| crystal | symmetry | case | theory | remark | result | lab value |
|---|---|---|---|---|---|---|
| W7Mo | Im-3m, No. 229 | dilute solid solution of titanium | DFT-r2SCAN | - | Ti solution energy E_sol -0.84 eV; enthalpy of solution of Ti at saturation -0.03 eV; misfit volume of Ti -0.6 Å^3 | - |
| cubic PbTiO3 | Pm-3m, No. 221 | - | DFT-r2SCAN | - | crystal density 8.26 g/cm^3; energy above the convex hull of competing phases 30 meV atom⁻¹; E_coh 5.72 eV per atom | PbTiO3 (P4mm): density = 7.94 g/cm³ |
| TaNiGe | Pnma, No. 62 | (210) facet | RPBE | on (210), next to Ni and Ta, at a higher saddle than the lowest, with the bond at 1.88 Å | DFT-RPBE transition state energy for dissociative chemisorption of N2 1.65 eV | - |
| CaZnSi3O8 | P-1, No. 2 | - | DFT-r2SCAN | - | bulk elastic modulus 84 GPa | - |
| Mg4Te3Se | Pmn21, No. 31 | - | r²SCAN+rVV10 | - | crystal density 3.69 g/cm^3; energy above the convex hull of competing phases 11 meV atom⁻¹; E_coh 3.31 eV per atom | - |
| Fe13Ge2 | P-1, No. 2 | (1-21) facet | DFT-r2SCAN | - | specific surface energy 2.15 J m-2 | - |
| Pa2PtAl3 | P63/mmc, No. 194 | (10-10) facet | DFT-r2SCAN | - | specific surface energy 1.55 J m-2 | - |
| Ta3Ga2N | P4132, No. 213 | (111) facet | r²SCAN+rVV10 | - | specific surface energy 2.31 J m-2 | - |
| PdSb2 | Pa-3, No. 205 | (100) facet | DFT-r2SCAN | - | ΔE_O* (r2SCAN) 1.02 eV; ΔE_CO* (r2SCAN) -0.44 eV; E_ads(O) − E_ads(CO) (r²SCAN) 1.456 eV | - |
| CuGa2Te4 | I-42m | (001) surface | DFT-r2SCAN | - | vacuum work function 4.42 eV | - |
| Co3Al3Si | R-3m, No. 166 | - | DFT-r2SCAN | - | bulk elastic modulus 172 GPa | - |
| Cu8Sn3AsS12 | P1, No. 1 | (010) facet | DFT-r2SCAN | - | specific surface energy 0.35 J m-2 | - |
| mullite-type Bi2Fe4O9 | - | - | DFT-r2SCAN | - | calculated bandgap 1.63 eV | band gap = 2.1 eV (approximate value) |
| TiNb2N4 | Cmcm, No. 63 | - | DFT-r2SCAN | - | crystal density 6.49 g/cm^3; energy above the convex hull of competing phases 142 meV atom⁻¹; E_coh 6.48 eV per atom; D(EF) 0.32 per eV per atom | - |
| Ba2MgSn6 | P-3m1, No. 164 | (10-10) facet | DFT-r2SCAN | on (10−10), N next to Ba, H to Sn | r2SCAN NH3(g) dissociative chemisorption barrier 1.12 eV; ΔE‡_diss(NH3*, r²SCAN) 1.79 eV; NH3 dissociation TS energy (r2SCAN) 1.12 eV | - |
| Bi2Ge2Se5 | P-3m1, No. 164 | (0001) facet | the study of adsorption in HSE06+D4 (starting from r²SCAN's structures) | - | E_ads of CO (HSE06+D4) -0.13 eV | - |
| InGaO3 | Ibca | - | DFT-r2SCAN | - | ΔEf -1.91 eV per atom | - |
| Lu2MgTe4 | Fd-3m, No. 227 | (311) facet | r²SCAN+rVV10 | - | specific surface energy 0.67 J m-2 | - |
| BiP5 | P21/m, No. 11 | (100) facet | r²SCAN+rVV10 | - | specific surface energy 0.35 J m-2 | - |
| Sc2RuIn | P4/mmm, No. 123 | - | DFT-r2SCAN | - | volume 19.3 Å^3/atom | volume = 19.23 Å³/atom (293 K, diffraction) |
| Li2In3SbO8 | P4332, No. 212 | - | DFT-r2SCAN | - | magnetization M 0.00 Bohr magnetons per atom | - |
| CuPtO2 | Pmna, No. 53 | - | DFT-r2SCAN | - | crystal density 10.24 g/cm^3; energy above the convex hull of competing phases -33 meV atom⁻¹; E_coh 4.49 eV per atom | - |
| Mn2Se3 | C2/m | double counting: fixed, kelvin: 600 | r²SCAN+DMFT at 600 K with a fixed double counting | - | percentage of magnetic-ion-derived states at the poorer edge of the DMFT gap Eg, reported as 0 if Eg is zero or set by a wide band 0.00 % | - |
| Ba3Mo2O9 | R-3c, No. 167 | - | DFT-r2SCAN | - | high-frequency dielectric constant ε∞ (r2SCAN) 4.13 | - |
| Bi7RhBr8 | P21/c | (001) surface | r²SCAN+rVV10 | - | specific surface energy 0.16 J m-2 | - |
| 2H-WSe2 | - | - | optB88-vdW | - | ΔEf -0.54 eV per atom | formation enthalpy = -185.5 kJ/mol (powder, 298.15 K, fluorine combustion calorimetry) |
| LaScSe3 | Pnma | - | HSEsol | - | volume 23.7 Å^3/atom | - |
| V5S8 | C2/m, No. 12 | - | r²SCAN+rVV10 | - | bulk elastic modulus 75 GPa | - |
| Hf4Al3 | P6/mmm, No. 191 | (10-10) facet | DFT-r2SCAN | on the Hf2Al side of (10−10), next to Hf | ΔE‡_diss(H2*, r²SCAN) 0.09 eV; H2 dissociation TS energy (r2SCAN) -0.47 eV | - |
| NiOsSb6 | C2/m, No. 12 | - | r²SCAN+rVV10 | - | calculated bandgap 0.00 eV | - |
| YAg8Al7O16 | P-3m1, No. 164 | - | r²SCANh | - | magnetization M 0.00 Bohr magnetons per atom | - |
| Ag2ZnIn2S5 | Cm, No. 8 | - | the study of doping limits (r²SCAN, against HSE06's band edges) | - | EC − EF at the n-type doping limit 0.147 eV | - |